We ran DFT (r2SCAN) on MgCdO2 (space group R-3m) (+0.8% biaxial strain in the (0001) plane) (remark: without LO-TO splitting) and found that its highest-frequency Γ mode without LO–TO splitting is 511 cm-1. When Y2CN2O2 (space group P-3m1, No. 164) (+4.5% [11-20]/[1-100] shear strain) is calculated with DFT (PBEsol) (remark: without LO-TO splitting), the highest-frequency Γ mode without LO–TO splitting is 2115 cm-1. When Ti3NbIn2 (space group P4/mmm, No. 123) (at a pressure of 10 GPa) is calculated with hybrid DFT (HSE06) (remark: without LO-TO splitting), the highest-frequency Γ mode without LO–TO splitting is 289 cm-1. When Cu2As (space group Fm-3m, No. 225) (cell parameters taken from Rh2As) is calculated with DFT (PBEsol) (remark: without LO-TO splitting), the highest-frequency Γ mode without LO–TO splitting is 200 cm-1. We ran DFT (PBEsol) on w-BN (+3.38% [1-100]/[11-20] shear strain) (remark: without LO-TO splitting) and found that its highest-frequency Γ mode without LO–TO splitting is 1120 cm-1. Experiment gives unstrained BN (hexagonal, AA' stacking, P63/mmc) a highest zone-centre phonon of 1366 cm⁻¹ (Raman spectroscopy). We ran DFT (r2SCAN) on Li2SnO3 (space group Cmmm, No. 65) (remark: without LO-TO splitting) and found that its highest-frequency Γ mode without LO–TO splitting is 632 cm-1. We ran DFT (PBEsol) on HfZrNiS4 (space group Cm, No. 8) ((001)-plane biaxial strain: +1%) (remark: without LO-TO splitting) and found that its highest-frequency Γ mode without LO–TO splitting is 384 cm-1. We ran MACE-MPA-0 (machine-learned potential) on YPd6Al (space group P4/mmm, No. 123) (remark: without LO-TO splitting) and found that its highest-frequency Γ mode without LO–TO splitting is 229 cm-1. When SrRu2O6 (space group P-31m, No. 162) (+1.5% [1-100]/[0001] shear strain) is calculated with PET-OMAD-S (machine-learned potential) (remark: without LO-TO splitting), the highest-frequency Γ mode without LO–TO splitting is 718 cm-1. In the lab, unstrained SrRu2O6 (layered hexagonal, Ru honeycomb, P-31m) shows a highest zone-centre phonon of 632.5 cm⁻¹ (powder, 300 K, polarized Raman). When TiTaGaAl (space group Pmmm) is calculated with DFT (r2SCAN) (remark: without LO-TO splitting), the highest-frequency Γ mode without LO–TO splitting is 336 cm-1. When MgGa2Se4 (space group I-42m, No. 121) is calculated with DFT (PBEsol) (remark: without LO-TO splitting), the highest-frequency Γ mode without LO–TO splitting is 287 cm-1. When HfZrIn (space group P4/nmm, No. 129) is calculated with HISS (remark: without LO-TO splitting), the highest-frequency Γ mode without LO–TO splitting is 184 cm-1. When V2NAs (space group P63/mmc, No. 194) is calculated with DFT (PBEsol) (remark: without LO-TO splitting), the highest-frequency Γ mode without LO–TO splitting is 589 cm-1. When BaSrAg2P2 (space group P-3m1) (-3.6% biaxial strain in the (0001) plane, other dimensions held) is calculated with PBEsol+SOC (remark: without LO-TO splitting), the highest-frequency Γ mode without LO–TO splitting is 300 cm-1. We ran PET-OMat-S (machine-learned potential) on ordered Ba0.5Ca0.5Zn0.5Cd0.5 (space group F-43m, No. 216) (remark: without LO-TO splitting) and found that its highest-frequency Γ mode without LO–TO splitting is 128 cm-1. We ran DFT (LDA) on 2H-Au (uniaxial strain ∥ [11-20]: +1%) (remark: without LO-TO splitting) and found that its highest-frequency Γ mode without LO–TO splitting is 152 cm-1. We ran DFT (PBEsol) on Ca2CuB (space group R3m, No. 160) (remark: without LO-TO splitting) and found that its highest-frequency Γ mode without LO–TO splitting is 351 cm-1. When CaRhNiGe2 (space group I-4m2, No. 119) (cell parameters taken from CaRhNiSi2) is calculated with DFT (r2SCAN) (remark: without LO-TO splitting), the highest-frequency Γ mode without LO–TO splitting is 298 cm-1. When PdCu2 (space group C2/m, No. 12) is calculated with DFT (r2SCAN) (remark: without LO-TO splitting), the highest-frequency Γ mode without LO–TO splitting is 243 cm-1. We ran DFT (r2SCAN) on ordered Sn0.2Ge0.4Si0.4 (space group Cm, No. 8) (remark: without LO-TO splitting) and found that its highest-frequency Γ mode without LO–TO splitting is 465 cm-1. When Sb2SSeTe (space group P21/m, No. 11) is calculated with r2SCAN+D3(BJ) (remark: without LO-TO splitting), the highest-frequency Γ mode without LO–TO splitting is 266 cm-1. We ran SG4 on rock-salt YN (space group Fm-3m, No. 225) (+2.4% [001]/[110] shear strain) (remark: without LO-TO splitting) and found that its highest-frequency Γ mode without LO–TO splitting is 201 cm-1. We ran rVV10 on CuSiS3 (space group C2/m, No. 12) (remark: without LO-TO splitting) and found that its highest-frequency Γ mode without LO–TO splitting is 543 cm-1. We ran rVV10 on TaMo3Se7Te (space group P3m1, No. 156) (at a pressure of 4.5 GPa) (remark: without LO-TO splitting) and found that its highest-frequency Γ mode without LO–TO splitting is 328 cm-1.